{"compound": "NiSiSr₂", "space_group": "R3m, #160", "method": "DFT-r2SCAN", "remark": "the magnetic order is undecided", "maximum on-site magnetic moment [μB]": 0.08, "saturation magnetic polarisation Js [T]": 0.01, "modulus of the electron spin polarization P(EF) [%]": 11}
{"compound": "Zr4BN2", "space_group": "P4122", "system": "(110) surface, slab: large", "method": "the study of adsorption in BEEF-vdW (on RPBE's structures)", "Bayesian error estimate for the CO adsorption energy (BEEF-vdW) [eV]": 0.40}
{"compound": "As₄La₅Te", "space_group": "Immm, #71", "system": "(011) slab", "method": "r2SCAN+rVV10", "surface energy σ [J m⁻²]": 0.94}
{"compound": "RbAl2Ge2", "space_group": "I4/mmm", "system": "(001) surface", "method": "DFT-r2SCAN", "WF [eV]": 1.71}
{"compound": "NRe₂Zr₄", "space_group": "Fd3̄m, #227", "method": "DFT-r2SCAN", "density [g cm⁻³]": 10.42, "energy above the convex hull of competing phases [meV/atom]": 68, "cohesive energy [eV/atom]": 6.82, "DOS at EF [per eV per atom]": 0.62}
{"compound": "CoPt₂Ti", "space_group": "P4/mmm, #123", "system": "pH: 1", "method": "a Pourbaix diagram (r2SCAN, with tabulated energies of ions and oxides)", "ΔG_pbx (pH 1, 0.8 V) [eV/atom]": 1.72, "dissolved plus gaseous atom fraction on an O- and H-free basis (pH = 1, E = 0.8 V) [%]": 50, "Pilling–Bedworth ratio for the O-containing solids formed at pH 1 and 0.8 V": 0.0}
{"compound": "Pd₃Sc₅", "space_group": "P4/mmm, #123", "system": "(110) slab", "method": "DFT-r2SCAN", "surface energy σ [J m⁻²]": 1.30}
{"compound": "WMo7", "space_group": "P4/mmm", "system": "(100) surface", "method": "the study of adsorption in HSE06 (starting from r2SCAN's structures)", "remark": "on one of two sides that nearly tie", "HSE06 ΔE_ads(H) [eV]": -0.893}
{"compound": "NiPdSi₂", "space_group": "Pmc2₁, #26", "system": "(011) slab, spin-restricted", "method": "DFT-r2SCAN", "surface energy σ [J m⁻²]": 1.64}
{"compound": "PtSr₃Zn₂", "space_group": "Pnma, #62", "method": "DFT-r2SCAN", "B0 [GPa]": 29}
{"compound": "NiRh₂Sr₂", "space_group": "Cmce, #64", "method": "DFT-r2SCAN", "enthalpy of formation [eV/atom]": -0.20}
{"compound": "CrB-type ScSi", "method": "revTPSS", "V/N [A^3/atom]": 17.8}
{"compound": "RhTa₅", "space_group": "C2/m, #12", "system": "Brᵢ center", "method": "DFT-r2SCAN", "binding energy Eb of one inserted Br atom [eV]": -5.54, "effective volume of one added bromine atom [Å³]": 26.0, "difference in total cell magnetic moment (with minus without one interstitial Br atom) [μB]": 0.00}
{"compound": "Al₄Cu₈In₄SbTe₁₅", "space_group": "P1, #1", "method": "HSEsol", "V/N [A^3/atom]": 28.0}
{"compound": "rocksalt NSc", "space_group": "Fm3̄m, #225", "method": "DFT-r2SCAN", "V/N [A^3/atom]": 11.4, "expt.": "volume 10.94 Å³/atom (diffraction)"}
{"compound": "La₂NTl", "space_group": "Cmcm, #63", "system": "(150) slab", "method": "DFT-r2SCAN", "surface energy σ [J m⁻²]": 0.76}
{"compound": "Cu₂Si₃Zr₂", "space_group": "Cmcm, #63", "system": "(010) slab", "method": "DFT-r2SCAN", "surface energy σ [J m⁻²]": 1.14}
{"compound": "MnMoV₆", "space_group": "P4/mmm, #123", "method": "DFT-r2SCAN", "maximum on-site magnetic moment [μB]": 2.04, "saturation magnetic polarisation Js [T]": 0.00, "modulus of the electron spin polarization P(EF) [%]": 0.00, "energetic preference for ferromagnetism over the lowest-lying alternative ordering [meV per magnetic atom]": -10}
{"compound": "Gd₂Mo₄O₁₅", "space_group": "P1̄, #2", "method": "r2SCAN+U", "remark": "the magnetic order is undecided", "net spin moment [Bohr magnetons per atom]": 0.00}
{"compound": "Cu₃O₄Y", "space_group": "Pm3̄n, #223", "method": "DFT-r2SCAN", "density [g cm⁻³]": 6.51, "energy above the convex hull of competing phases [meV/atom]": 69, "cohesive energy [eV/atom]": 5.02, "DOS at EF [per eV per atom]": 0.35}
{"compound": "BaZn2O3", "space_group": "Pna21", "method": "DFT-r2SCAN", "net spin moment [Bohr magnetons per atom]": 0.00}
{"compound": "AlNi₂Tb₂", "space_group": "Cmmm, #65", "method": "DFT-r2SCAN", "root-mean-square Fermi speed ⟨v_F²⟩^(1/2) [10⁵ m/s]": 5.30, "a-axis plasma frequency [eV]": 5.34, "plasma frequency along the b axis [eV]": 2.97, "ωp (E ∥ c) [eV]": 4.72}
{"compound": "Ta3Fe3AlSi5", "space_group": "Immm", "method": "DFT-r2SCAN", "maximum on-site magnetic moment [μB]": 1.51, "saturation magnetic polarisation Js [T]": 0.00, "modulus of the electron spin polarization P(EF) [%]": 0.00, "energetic preference for ferromagnetism over the lowest-lying alternative ordering [meV per magnetic atom]": -15}
{"compound": "BiIn₃S₄", "space_group": "Cc, #9", "system": "Mgᵢ center", "method": "the study of a defect (r2SCAN+rVV10, against HSE06's band edges)", "mid-gap defect formation energy in the most favourable chemical-potential limit [eV]": 0.76, "interstitial formation energy at mid-gap (elemental reference) [eV]": -1.72}